First-principles data

ZrCoGa (P-62m) by r2SCAN => crystallographic density Dx 7.86 g/cm³, E_hull (compound itself excluded from the hull) 5 meV per atom, cohesive energy 4.94 eV/atom, density of states at the Fermi level 0.60 per eV per atom
KH2PO3S (Cm) by HSE06 => calculated electronic band gap 6.00 eV
PdAu3(111) surface (I4/mmm) by r2SCAN => γ_surf 1.20 J m⁻²
IrVO5 (Pnma) by r²SCAN+U => shear modulus of elasticity 50 GPa, Young modulus 128 GPa
margarite (CaAl4Si2O10(OH)2) by r2SCAN => incompressibility 112 GPa
Ta5Ge3(101) surface (I4/mcm) by r2SCAN => γ_surf 2.34 J m⁻²
AgMgPO4 (Cmcm) by r2SCAN => volume per atom 11.2 Å³/atom
BaAgTeF (P4/nmm) by HSE06 => calculated electronic band gap 2.52 eV
low-cristobalite GaPO4(101) surface by r2SCAN (remark: perhaps lowered by a distortion) => γ_surf 0.94 J m⁻²
HfSbTe (Immm) by HSE06 => volume per atom 25.1 Å³/atom
Ruddlesden–Popper Ba3Zr2O7 by HSE06 => calculated Eg (direct) 4.85 eV, calculated band-gap energy (incl. SOC) 4.68 eV
Ca2NiWO6 (P21/c) by r2SCAN => crystallographic density Dx 6.09 g/cm³, E_hull (compound itself excluded from the hull) -4 meV per atom, cohesive energy 6.02 eV/atom
BaSnF6 (R-3m) by r²SCAN+rVV10 => volume per atom 14.8 Å³/atom
ordered In0.75Ga0.25P (P-43m) by HSE06 => calculated Eg (direct) 1.64 eV, calculated band-gap energy (incl. SOC) 1.61 eV; vs expt.: In0.75Ga0.25P (P63mc): band gap = 1.6 eV (nanostructure, 10 K, photoluminescence assigned to band-to-band emission)
CaGa2GeN4 (I-42m) by r2SCAN => E_f -0.59 eV/atom
Dy3NiGaSe7 (P63) by HSE06 (remark: 4f levels left out) => calculated electronic band gap 2.22 eV
Li6MgI8(311) surface (Fm-3m) by r2SCAN => γ_surf 0.18 J m⁻²
Mn24Co5 (C2) by r2SCAN => crystallographic density Dx 6.91 g/cm³, E_hull (compound itself excluded from the hull) 201 meV per atom, cohesive energy 3.40 eV/atom, density of states at the Fermi level 0.57 per eV per atom
LiCuGe(11-22) surface (P-6m2) by r2SCAN => electron work function 4.05 eV
C4H4N8 (P21/c) by r2SCAN => incompressibility 12 GPa
FeCo10B3 (Fm-3m) by r2SCAN => volumetric strain ΔV/V0 due to filling with H 2.1 %, average binding energy of interstitial H -0.18 eV, moles of H atoms taken up per mole of host formula units 1.5, energy above competing phases after full H insertion 82 meV per atom, volume increase per H atom 1.98 Å^3
Ca2FePdO6 (P21/c) by HSE06 => calculated Eg (direct) 0.48 eV
CoNb4S8 (P63/mmc) by r²SCAN+rVV10 => volume per atom 17.5 Å³/atom
LuIrPtSi2 (P4/nmm) by r2SCAN => crystallographic density Dx 12.52 g/cm³, E_hull (compound itself excluded from the hull) -24 meV per atom, cohesive energy 6.42 eV/atom, density of states at the Fermi level 0.27 per eV per atom